Simulation summary

Compound	Space group	Case	Method	Remark	Result	observed
Ca₈Zn₆AlCd	Cmmm	-	vdW-DF-C09	-	electronic DOS in a window of about ±0.4 eV centered on the Fermi energy 0.646 states/eV per atom	-
Pd2Cu13	P-1	+3% biaxial strain in the (001) plane	HISS	-	electronic DOS in a window of about ±0.4 eV centered on the Fermi energy 0.217 states/eV per atom	-
TiV₂NbO₈	P2/m	-	DFT-LDA	-	electronic DOS in a window of about ±0.4 eV centered on the Fermi energy 0.554 states/eV per atom; degree of spin polarisation around EF 74.60 %; largest local spin magnetic moment μ_spin 1.109 μ_B	-
Sb3AsS3	R-3m	-	SCAN+rVV10	-	electronic DOS in a window of about ±0.4 eV centered on the Fermi energy 0.094 states/eV per atom	-
FeZn13	C2/m	+1.2% biaxial strain in the (001) plane	DFT-LDA	-	electronic DOS in a window of about ±0.4 eV centered on the Fermi energy 0.287 states/eV per atom	-
Y₂Ru₃RhB₄C₂	C222	with the lattice vectors of Y₂Co₃RhB₄C₂	TM	doubtful: the average over energy may be far from the value at the Fermi level itself, and can even change the other way	electronic DOS in a window of about ±0.4 eV centered on the Fermi energy 0.615 states/eV per atom	-
Li2GaMnSe4	P2/m	spins alternating (100) planes	r2SCAN meta-GGA	-	electronic DOS in a window of about ±0.4 eV centered on the Fermi energy 0.258 states/eV per atom; largest local spin magnetic moment μ_spin 3.878 μ_B	-
MnGeTe₃	R3̄	non-spin-polarized	N12	-	electronic DOS in a window of about ±0.4 eV centered on the Fermi energy 1.277 states/eV per atom	-
SnPd₃Te₂Se₆	P1	-	DFT (PBEsol)	-	electronic DOS in a window of about ±0.4 eV centered on the Fermi energy 0.403 states/eV per atom	-
L10-ordered PtFe	-	-	DFT-LDA	not the ground state	electronic DOS in a window of about ±0.4 eV centered on the Fermi energy 1.189 states/eV per atom; largest local spin magnetic moment μ_spin 2.663 μ_B	ordered moment 2.8 μB (for Fe, by neutron diffraction, on a bulk sample)
HfMo3V2N6	P3m1	-	r2SCAN meta-GGA	-	electronic DOS in a window of about ±0.4 eV centered on the Fermi energy 0.435 states/eV per atom	-
ordered InGaSn₀.₅Ge₀.₅Se₃	Amm2	+2.25% (001) biaxial strain	HSE06 hybrid DFT	-	electronic DOS in a window of about ±0.4 eV centered on the Fermi energy 0.345 states/eV per atom	-